Calculated properties

Within DFT (r2SCAN), As4 Hf3 O2 Zr1 [Amm2] is found to have a density of 5.763 g/cm³, a mean distance to the nearest neighbour of 2.203 Å, a lattice constant a of 7.221 Å, a lattice constant b of 7.223 Å, a lattice constant c of 10.59 Å and a mean distance from the As site to its 4 nearest neighbours of 2.659 Å.
Ti3Co5 intermetallic [Cmmm] (+1% axial strain along [001] at fixed cross-section) was studied in DFT (r2SCAN), where its magnetic moment equals 0.26 μB per atom.
sodium silver gold telluride (Na2AgAuTe2) [Amm2] was studied in DFT (r2SCAN), where its volume equals 26.6 Å³ per atom.
cadmium metaborate [I4/m] (-3.6% axial strain along [001] at fixed cross-section) was studied in DFT (PBEsol), where its electron effective mass equals 0.60 electron masses.
Within SevenNet-0 (machine-learned potential), Al4 Ca1 N8 Sr1 Zn4 [P1] (remark: without LO-TO splitting) is found to have a highest zone-center phonon of 678 cm⁻¹.
Within PET-OMat-S (machine-learned potential), NpNi2 [R-3m] (remark: doubtful: it relaxed to a cell whose proportions differ from the given one's by over 8%) is found to have a bulk modulus of 140 GPa.
Mn3Ni5 intermetallic [Cmmm] (-2% uniaxial strain parallel to [010]) was studied in DFT (PBEsol), where its density of states within about 0.2 eV of the Fermi level equals 0.878 states/eV per atom, its spin polarisation near the Fermi level equals 17.89 %, its largest spin moment on one atom equals 3.262 μB, its energy relative to the unstrained cell equals 1.817 meV/atom and its uniaxial stress, positive in tension equals -2.302 GPa.
LiZrIrSn intermetallic [F-43m] was studied in DFT (PBEsol), where its electron effective mass equals 0.54 electron masses.
Ag3 As2 O8 Sc1 [C2/m] ((100)-plane biaxial strain: +2.4%) was studied in DFT (PBEsol) (remark: doubtful), where its hole mass (harmonic mean over directions) equals 3.077 m_e.
lead tin telluride (PbSnTe2) [P4/mmm] was studied in DFT (r2SCAN), where its computed band gap equals 0.22 eV.
TlYbSe2 [P63/mmc] was studied in HSE06+BSE, where its refractive index at 589 nm with excitons equals 3.288.
Within DFT (PBEsol), HgReF6 [R-3] is found to have a density of states within about 0.2 eV of the Fermi level of 0.843 states/eV per atom, a spin polarisation near the Fermi level of 99.96 % and a largest spin moment on one atom of 0.842 μB.
MnFeZn4 intermetallic [Immm] was studied in DFT (r2SCAN), where its density equals 7.567 g/cm³, its mean distance to the nearest neighbour equals 2.507 Å, its lattice constant a equals 4.163 Å, its lattice constant b equals 5.337 Å, its lattice constant c equals 7.355 Å and its mean distance from the Fe site to its 14 nearest neighbours equals 2.753 Å.
lanthanum yttrium indium telluride (La2YIn3Te6) [C2/m] was studied in HSE12s (remark: doubtful), where its electron effective mass equals 0.53 electron masses.
Within mTASK, nickel palladium silicide (NiPdSi2) [P4mm] is found to have a reflectance at 589 nm of 50.46 %, a refractive index at 589 nm of 3.449, an extinction coefficient at 589 nm of 2.838, a refractive index at 193 nm of 1.927 and an extinction coefficient at 193 nm of 2.167.
Within DFT (r2SCAN), Ge1 S2 Sc2 Te2 [Imm2] (+0.75% uniaxial strain parallel to [010]) is found to have a lattice constant a of 5.488 Å, a lattice constant b of 5.788 Å, a lattice constant c of 11.16 Å, a density of 4.513 g/cm³, a mean distance to the nearest neighbour of 2.577 Å and a shortest distance from Sc to its first shell of neighbours of 2.516 Å.
Within HSE06+BSE, C2H12Ga2N2 [P21/c] is found to have a binding energy of the lowest direct exciton of 1.167 eV, an energy of the lowest bright exciton of 5.014 eV and a refractive index at 589 nm with excitons of 1.815.
bismuth selenobromide [P63mc] was studied in GW (G₀W₀@LDA), where its computed smallest direct gap equals 1.892 eV. Measurements on BiSeBr (Pnma) find a smallest direct gap of 1.54 eV (film, room-temperature photoluminescence peak).
Within DFT (PBEsol), potassium sodium iron bromide (K2NaFeBr6) [Fm-3m] (remark: not the ground state) is found to have a volume of 30.3 Å³ per atom.
Within DFT (PBEsol), PdRu6 intermetallic [R-3m] is found to have a formation energy of 0.12 eV per atom.
Within DFT (PBEsol), CrPt2 intermetallic [Immm] (remark: not the ground state; doubtful) is found to have a volume of 13.7 Å³ per atom.
Within hybrid DFT (HSE06), hafnium rhodium indium silicide (HfRh4In2Si) [P4/mmm] ((001)-plane biaxial strain: +1%) is found to have a computed band gap of 0.00 eV.
Within hybrid DFT (HSE06), anticotunnite lithium oxide (-0.75% uniaxial strain parallel to [001]) is found to have a lattice constant a of 5.053 Å, a lattice constant b of 3.089 Å, a lattice constant c of 5.771 Å, a density of 2.203 g/cm³, a mean distance to the nearest neighbour of 1.933 Å and a shortest distance from O to its first shell of neighbours of 1.933 Å. When unstrained Li2O (fluorite, Fm-3m) is measured, the density is 2.01 g/cm³ (X-ray).
Within BLYP, sodium indium hafnium fluoride (NaInHfF6) [P312] ((10-10)-plane biaxial strain: +2%) is found to have an electron effective mass of 0.75 electron masses.